Calculated properties

- gamma-MgH2, (001) biaxial strain, ε = -2%: vdW-DF-cx volume 10 Å³ per atom [lab value: unstrained MgH2 (P42/mnm): volume = 10.27 Å³/atom (diffraction)]
- Ga4Te2SeS (space group P3m1): PBE+D3(BJ) mean distance to the nearest neighbour 2.497 Å, lattice constant a 3.894 Å, lattice constant c 16.11 Å, mean distance from the Ga site to its 4 nearest neighbours 2.525 Å
- SrPbTi2O6 (space group P4/mmm), P4/mmm order with 33% unlike pairs: PET-OMAD-S (machine-learned potential) energy relative to the Fm-3m order 0.817 meV/atom
- HfTi3Si4 (space group Pmmm): DFT-PBEsol longest distance from Si to its first shell of neighbours 2.896 Å
- MgCd2Zn3O6 (space group C222), (010) biaxial strain, ε = +0.5%: HSE06@PBE calculated smallest direct gap 2.027 eV
- MnFePd (space group Cm): PET-OMat-S (machine-learned potential) (remark: doubtful) formation energy 0.1 eV per atom
- Cd3ZnTe2Se2 (space group Amm2), -3.6% strain along [001], no Poisson relaxation: HSE06@PBE calculated band gap 1.3 eV
- MnNbO4 (space group Cmmm), 4 GPa: DFT-PBEsol largest spin moment on one atom 3.321 μB
- Co2Cu3 (space group R-3m), (0001) biaxial strain, ε = -1.5%: DFT-PBEsol net magnetic moment 0.6 μB per atom
- AlIn4GaTe3Se3, ultrathin sheet, +1.5% in-plane biaxial strain: PET-OMat-S (machine-learned potential) energy relative to the unstrained cell 3.257 meV/atom, mean in-plane stress, positive in tension 0.900 N/m
- TiS2 (space group P-3m1), +2.25% [11-20] uniaxial strain: WC mean Fermi velocity 3.300 10⁵ m/s
- Mo3Ni (space group Pm-3m), lattice parameters set to Fe3Ni values: DFT-r2SCAN mean Fermi velocity 7.276 10⁵ m/s, largest spin moment on one atom 0.000 μB
- CrS2 (space group Pnnm): DFT-PBEsol volume 14 Å³ per atom
- Sn4PbGe3 (space group Pm): DFT-PBEsol density of states within about 0.2 eV of the Fermi level 0.110 states/eV per atom
- WTiO4 (space group Cmmm), (010) biaxial strain, ε = +1%: DFT-PBEsol (remark: doubtful: it includes the strain energy of another functional's geometry) energy relative to the unstrained cell 10.81 meV/atom
- SnZnO2 (space group Pm), 6 GPa: DFT-HSE06 (remark: doubtful: so small a gap may close between the k-points) calculated band gap 0.1 eV